Crystal	Symmetry	Case	Method	Remark	Result	measured
monoclinic Al₄Ga₄N₇P	Pm, no. 6	Si dopant on an Al site (Si_Al) (site 1 of 4), on 1 of 8 sublattice sites	DFT (r2SCAN)	-	cell length a 5.594 Å; unit-cell parameter b 3.225 Å; cell length c 10.63 Å; ⟨d⟩ from the doped site to its 3 NNs 1.798 Å; relative variation of the volume per atom 0.415 %	-
hexagonal Ga₅PtSc₃	P6̄2m, no. 189	(101̄0) surface plane, 5.7 Å thick	DFT (PBEsol)	-	surface energy per unit area 1.68 J m⁻²	-
Rb4AuBr2Cl	P2/m	-	DFT (PBEsol)	doubtful	CBM effective mass 0.61 m0	-
tetragonal RuNb₂	I4/mmm, no. 139	(001) surface plane, 9.6 Å thick	optB88-vdW	-	WF 4.23 eV	-
CaSb2	Fddd	Ga substituting for Sb (next to 4 Ca and 8 Sb), 1 in 16	rev-vdW-DF2	doubtful: it includes the strain energy of another functional's geometry	ΔE_sub 0.30 eV	-
tetragonal ZnVHf₂	P4/mmm, no. 123	neutral Zn antisite on the vanadium site (Zn_V), 32-atom simulation cell	DFT (r2SCAN)	-	mean radial displacement of the defect's first coordination shell (positive outward) 0.033 Å; maximum host-atom displacement 0.043 Å	-
wolframite-type ScNbO4	P2/c	S substituting for O (next to 1 Nb and 2 Sc), 1 in 16	hybrid DFT (HSE06)	-	calculated widest gap in the density of states around E_F 3.929 eV; calculated E_LUMO − E_HOMO 3.929 eV	undoped ScNbO4 (monoclinic wolframite-type, P2/c): band gap 4.8 eV (powder, UV-vis diffuse reflectance)
monoclinic ordered Ga₀.₅Al₀.₅Sb₀.₇₅P₀.₂₅	Pm, no. 6	-	SevenNet-0 (machine-learned potential)	-	ΔH_f -0.21 eV/atom	-